Calculated properties

At the SevenNet-0 (machine-learned potential) level, ordered K0.5Na0.5Ta0.5Nb0.5O3 (space group Pmmm) shows a V/N of 13.0 Å^3/atom.
At the r2SCAN level, Cu3BiS4 (space group P-43m) shows a V/N of 20.2 Å^3/atom.
According to SG4, Ti5Mo3 (space group Pmm2) has a V/N of 15.9 Å^3/atom.
According to r2SCAN, ordered Sr0.5Ca0.5Te2 (space group P4/nbm) has a V/N of 33.4 Å^3/atom.
At the PBEsol level, Ca6Sb5P (space group P31m) shows a V/N of 30.1 Å^3/atom.
At the PET-MAD-S 1.6 (machine-learned potential) level, Ge2BiSbSe5 (space group Cm) shows a V/N of 27.6 Å^3/atom.
According to PBEsol, Gd2OS2 (space group P2_1/c) has a V/N of 19.3 Å^3/atom. Experimentally, it has a volume of 19.89 Å³/atom (293 K, diffraction).
At the r2SCAN+rVV10 level, Sr3RhC3P2N (space group Pm) shows a V/N of 21.1 Å^3/atom.
At the r2SCAN level, AgP3O8 (space group C2/m) shows a V/N of 11.9 Å^3/atom.
According to PBEsol, TiTa2C2 (space group C2/c) has a V/N of 12.5 Å^3/atom.
According to SevenNet-0 (machine-learned potential), IrRh2CoAl4 (space group R-3m) has a V/N of 13.2 Å^3/atom.
At the r2SCAN level, Nb10PtAu (space group P-1) shows a V/N of 17.7 Å^3/atom.
According to PBEsol, ScZn2Ga2 (space group I4/mmm) has a V/N of 16.5 Å^3/atom.
At the r2SCAN level, Ta2Nb2C5 (space group Cm) shows a V/N of 12.1 Å^3/atom.
At the PBEsol level, ZrAu4 (space group I4/mmm) (remark: doubtful: a reported test of magnetic order or of stability may not show what is said of it) shows a V/N of 17.9 Å^3/atom.
At the r2SCAN level, Mg2Ir3Zn3 (space group Amm2) shows a V/N of 14.9 Å^3/atom.
According to PBEsol, CaWO4 (space group P2/c) has a V/N of 12.7 Å^3/atom. As measured, CaWO4 (I41/a) has a volume of 13.03 Å³/atom (diffraction).
At the r2SCAN level, HAlSeO5 (space group C2/c) shows a V/N of 10.5 Å^3/atom.
According to r2SCAN, Cs2Rb2ZnBi2 (space group R-3m) has a V/N of 53.3 Å^3/atom.
At the PBEsol level, Y6Co3Pd2AuC3 (space group C2/m) shows a V/N of 17.3 Å^3/atom.
According to PBEsol, MgZn2Se2S (space group Cm) has a V/N of 22.5 Å^3/atom.
At the HSE06 level, ordered Cs1.5K0.5LiSb (space group Pm) shows a V/N of 42.0 Å^3/atom.
According to PET-MAD-S 1.6 (machine-learned potential), IrGe (space group Pnma) has a V/N of 15.7 Å^3/atom. When it is measured, the volume is 15.37 Å³/atom (diffraction).
According to HSE06, Ag8Al (space group I4/mmm) has a V/N of 17.4 Å^3/atom.
At the r2SCAN level, BaSbO2Cl (space group Cmcm) shows a V/N of 21.1 Å^3/atom. Experimentally, BaSbO2Cl (Cmcm) has a volume of 20.63 Å³/atom (diffraction).
According to r2SCAN, Y4Ag4Se3STe4 (space group Cm) has a V/N of 26.9 Å^3/atom.
At the rev-vdW-DF2 level, CdPb3S4 (space group Pm-3m) shows a V/N of 25.1 Å^3/atom.
According to PBEsol, MgInVCl6 (space group P312) has a V/N of 25.7 Å^3/atom.
At the PET-MAD-S 1.6 (machine-learned potential) level, Tl2SeI4 (space group I4/mmm) shows a V/N of 42.1 Å^3/atom.
At the PBEsol level, TaAg5Pt3 (space group Imm2) shows a V/N of 16.1 Å^3/atom.
According to PBEsol, MnNi2Cu (space group I4/mmm) has a V/N of 11.0 Å^3/atom.
According to MACE-MPA-0+D3(BJ) (machine-learned potential), Hg3In2GaTe3I3 (space group P31m) has a V/N of 35.1 Å^3/atom.